DFT results

* strontianite (SrCO3) (Pnma): vdW-DF-cx, Reuss's bound, as under hydrostatic pressure bulk modulus 59 GPa [expt.: bulk modulus 58 GPa (strontianite, diamond-anvil direct volume measurement)]
* CaZn2 (Imma, no. 74): r²SCAN, Reuss's bound at 300 K bulk modulus 46 GPa
* GdCOB (Cm, no. 8): BLYP bulk modulus 92 GPa
* La3S4 (I-43d): DFT-PBEsol bulk modulus 86 GPa [expt.: bulk modulus 71.3 GPa (experimental value quoted in Table 1)]